DFT results

1. YbAl₂Ge₂ (space group #164): r²SCAN volume per atom 20.8 Å³ per atom [experiment: volume = 21.38 Å³/atom (293 K, diffraction)]
2. TiS₃ (titanium trisulphide) (space group #11), Rh dopant on a S site (site 2 of 3), substitution level 1/24: r2SCAN+D3(BJ) M_tot per cell 1 μ_B, highest spin magnetic moment among all atomic sites 0.673 μ_B
3. (010)-oriented SrPS₄ surface (space group #2), 12.7-Å-thick slab: r²SCAN electron affinity (EA) 4.11 eV
4. Zn3Hg2Se2Te3 (space group Imm2): Stillinger-Weber (force field) speed of sound (shear waves, polycrystal) 1.784 km s⁻¹, Debye temperature derived from elastic moduli 196.5 K
5. Pt₂NiAl₃ (space group #160), neutral Al self-interstitial, 24-site supercell, all Δμ = 0 relative to the elemental phases: MACE-MPA-0 (machine-learned potential) formation energy -2.64 eV
6. (112̄0)-oriented Ti₂GaC surface (space group #166), 9.1-Å-thick slab: r2SCAN+SOC surface energy per unit area 2.56 J m⁻²
7. (111)-oriented Sc₃Sn surface (space group #221), 5.1-Å-thick slab: PBEsol average nearest-neighbour interatomic distance 3.092 Å, film thickness measured between the outermost atomic centers 2.607 Å, shortest interatomic contact 3.092 Å
8. LuMnO3 (space group Pnma): r2SCAN+rVV10 highest spin magnetic moment among all atomic sites 3.436 μ_B [experiment: ordered moment = 3.37 μB (for Mn, 8 K, neutron powder diffraction)]
9. InGa₇P₂As₆ (space group #8), Bi dopant on an As site (site 3 of 6), substitution level 1/12: HSE06 unit-cell edge length a 4.031 Å, unit-cell edge length b 6.988 Å, unit-cell parameter c 13.90 Å, average distance from the dopant site to its 4 nearest neighbors 2.644 Å, atomic volume change ΔΩ/Ω0 2.135 %
10. (110)-oriented NbRhCoGa surface (space group #216), 8.6-Å-thick slab: HSE06 magnetic moment per atom 0.26 μB per atom
11. (112̄0)-oriented MgCdSSe surface (space group #156), 4.2-Å-thick slab: LDA (remark: doubtful: it includes the strain energy of another functional's geometry) surface energy per unit area 0.52 J m⁻²
12. (112̄0)-oriented Ni₆In₂SnSb surface (space group #187), 6.2-Å-thick slab: r²SCAN calculated band gap 0.00 eV
13. B2 TiRu (space group Pm-3m), Pb substituting for Ru, 1 in 16: MGGAC DOS near EF (about ±0.4 eV) 0.348 states/eV per atom
14. (110)-oriented TiNi₂Sn surface (space group #225), 8.5-Å-thick slab: N12 work function 4.05 eV
15. HfO₂ (hafnium dioxide) (space group #12): HSE06 calculated band gap 6.22 eV [experiment: HfO2 (monoclinic, P21/c): band gap = 5.7 eV]
16. LuH₂Br (space group #166), two-dimensional (2D) nanosheet, 1 monolayer: HSE06+D3 ionization potential 5.24 eV